Simulation summary

Hf6Co3NiSi6 (Cm)
functional: optB88-vdW
remark: doubtful: it includes the strain energy of another functional's geometry
ΔEf: -0.8 eV per atom

zircon-type HfSiO4, (110) surface plane, 7.0 Å film
functional: GGA-PBE
remark: doubtful: it includes the strain energy of another functional's geometry
surface formation energy: 1.2 J/m²

CrAuO2 (R-3m, No. 166), (11-20) surface plane, 9.1 Å film
functional: vdW-DF-C09
remark: doubtful: it includes the strain energy of another functional's geometry
surface formation energy: 1.7 J/m²

FeSe (P63/mmc, No. 194)
functional: GGA-PBEsol
magnetic moment: 0.9 μB per atom

rock-salt GaN
functional: PET-OMAD-S (machine-learned potential)
atomic volume: 9 Å3/atom
experiment: GaN (P63mc): volume 11.52 Å³/atom (diffraction)

In4AsP3 (P-43m, No. 215), V_P^×, 32-atom cell
functional: SCAN
remark: doubtful: the moment doesn't fit the electron count, so bands are partly filled on this k-mesh
M_tot per cell: 0.852 μ_B
maximum site-projected spin moment: 0.048 μ_B

MoW2Si6 (C222, No. 21), (001) surface plane, 13.3 Å film
functional: GGA-PBE
mean NN distance: 2.511 angstrom
film thickness measured between the outermost atomic centers: 11.18 angstrom
shortest nearest-neighbor distance: 2.443 angstrom

Sn2S3Se (Imm2), (110) surface, 15.7 Å film
functional: HSE06@PBE
ionization energy: 6.4 eV

WGeSi (C2/m, No. 12), (001) surface plane, 18.1 Å film
functional: GGA-PBEsol
surface formation energy: 1.6 J/m²

Bi2Te3 (R-3m), neutral Bi vacancy, 35-atom cell, Te-rich
functional: PBE+D3(BJ)
formation energy: 2.0 eV

1T-TiSe2 (P-3m1), S substituting for Se, 1 in 18
functional: DFT-LDA
remark: doubtful: it includes the strain energy of another functional's geometry
substitution energy: -0.7 eV

Ge5HfN8 (Pm), S substituting for N (site 1 of 8), 1 in 16
functional: GGA-PBE
lattice parameter a: 8.295 angstrom
cell length b: 3.210 angstrom
c-axis lattice parameter: 8.426 angstrom
⟨dNN⟩ (dopant site, 3-fold coordination): 2.272 angstrom
lattice volume change on a per-atom basis: 5.511 %